First-principles data

Task: estimate the PET-MAD-S 1.6 (machine-learned potential) result for monoclinic TaW₃C₂N₂ in Cm (uniaxial strain ε = -1.6% along [001]).
Answer: mean atomic volume 10.4 A^3/atom

Q: What does HSE06 give for tetragonal CuAl₈ in I4/mmm?
A: The mean atomic volume is 15.7 A^3/atom.

Q: What does r2SCAN+D3(BJ) give for trigonal HfTaSnTe₆ in P3m1?
A: The mean atomic volume is 30.2 A^3/atom.

Q: What does EAM (force field) give for rhombohedral PtFe in R3̄m?
A: The mean atomic volume is 12.6 A^3/atom.
Experimentally, PtFe (P4/mmm) has a volume of 13.80 Å³/atom (diffraction).

Q: What does MACE-MPA-0 (machine-learned potential) give for rhombohedral Y₄SeS₂ in R3̄m?
A: The mean atomic volume is 24.3 A^3/atom.

Task: estimate the r²SCAN result for rhombohedral CdInSbS in R3m.
Answer: mean atomic volume 30.3 A^3/atom

Q: What does r2SCAN+D3(BJ) give for monoclinic ReW₂S₆ in Cm?
A: The mean atomic volume is 17.9 A^3/atom.

Q: What does r²SCAN give for tetragonal LaZn₃Al in I4mm (at a pressure of 2 GPa)?
A: The mean atomic volume is 19.2 A^3/atom.

Q: What does PBEsol give for hexagonal CeV₂ in P6/mmm?
A: The mean atomic volume is 18.1 A^3/atom.

Task: estimate the MACE-MPA-0+D3(BJ) (machine-learned potential) result for trigonal Na₂SrSe₂ in P3̄m1.
Answer: mean atomic volume 27.0 A^3/atom

Task: estimate the PET-OMAD-S (machine-learned potential) result for tetragonal Rb₂ZnGeSe₄ in P4₂/mcm.
Answer: mean atomic volume 26.2 A^3/atom

Task: estimate the PET-OMat-S (machine-learned potential) result for monoclinic UZn₂P₂O₁₀ in C2/m.
Answer: mean atomic volume 13.3 A^3/atom